Within PBEsol+DMFT, MgMn2O3 in C2/m is found to have a calculated Eg of 3.50 eV. Within HLE16, C6H14Se5 in C2 (under 3 GPa) is found to have a conduction-band effective mass of 1.27 m_0. Within TPSSh, BaNb2O6 in Pmma (-0.8% isotropic strain within the (010) plane) is found to have a calculated Eg of 2.80 eV. When unstrained BaNb2O6 (C2221) is measured, the band gap is 3.84 eV (powder, diffuse reflectance). Mn3FeNi2 in P4/mmm was studied in MACE-MPA-0 (machine-learned potential) (remark: without LO-TO splitting), where its top zone-centre optical mode equals 233 1/cm. Sc5Bi4Te in I4/mmm was studied in r2SCAN meta-GGA, where its theoretical density equals 7.345 g/cm³, its ⟨dNN⟩ equals 2.985 Å, its lattice parameter a equals 4.237 Å, its cell parameter along the c axis equals 29.93 Å and its average of the 6 shortest interatomic distances from the Te site equals 2.995 Å. FeCoGa in P63/mmc was studied in DFT (PBEsol), where its heat of formation equals -0.16 eV/atom. IrRu7 in Fm-3m (lattice parameters set to IrNi7 values) was studied in DFT (PBEsol), where its ⟨dNN⟩ equals 2.494 Å and its average of the 12 shortest interatomic distances from the Ru site equals 2.494 Å. Within DFT (PBEsol), Na4AgI5 in R-3m is found to have a hole conductivity effective mass (directional harmonic mean) of 0.963 m_0. orthorhombic BeSiN2 in Pna21 (-0.75% biaxial strain in the (001) plane) was studied in HSE06 hybrid DFT, where its lattice parameter a equals 4.924 Å, its unit-cell parameter b equals 5.685 Å, its cell parameter along the c axis equals 4.670 Å, its theoretical density equals 3.308 g/cm³, its ⟨dNN⟩ equals 1.731 Å and its minimum first-shell coordination distance d_min of Si equals 1.725 Å. As measured, BeSiN2 (Pna21) has a = 4.977, b = 5.747, c = 4.674 Å (diffraction, on the paper's own axes). As measured, unstrained BeSiN2 (Pna21) has a density of 3.24 g/cm³ (298 K, X-ray). Within r2SCAN meta-GGA, Ca2Ni6SnC in R-3m (+1.2% isotropic strain within the (0001) plane) is found to have a lattice parameter a of 5.409 Å, a cell parameter along the c axis of 17.98 Å, a theoretical density of 6.158 g/cm³, a ⟨dNN⟩ of 2.159 Å, a minimum first-shell coordination distance d_min of C of 1.893 Å and a d_max from C to its first coordination shell of 1.893 Å. Zr4Ni in I4/mmm was studied in r2SCAN meta-GGA, where its V/N equals 20.4 A^3/atom. Mg2LaTaO6 in R-3 (uniaxial strain ∥ [11-20]: +3%) was studied in AM05, where its conduction-band effective mass equals 0.98 m_0. Within r2SCAN+SOC, L12 Pt3Sn is found to have a V/N of 16.3 A^3/atom. Experimentally, it has a volume of 16.00 Å³/atom (diffraction). Within HSE06 hybrid DFT, Li2Si3O7 in Pbcm (uniaxial ε_[100] = +1.6%, ε⊥ = 0) (remark: doubtful) is found to have a hole conductivity effective mass (directional harmonic mean) of 4.216 m_0. Ta4ReSe10 in Cm was studied in r2SCAN+D3(BJ), where its theoretical density equals 8.733 g/cm³, its ⟨dNN⟩ equals 2.556 Å, its lattice parameter a equals 18.78 Å, its unit-cell parameter b equals 3.412 Å, its cell parameter along the c axis equals 10.17 Å and its interaxial angle β in the conventional cell equals 97.47 °. C7H5Br2NO2 in P-1 (uniaxial strain ∥ [001]: -1%) was studied in DD-r2SCANH, where its calculated Eg equals 5.02 eV.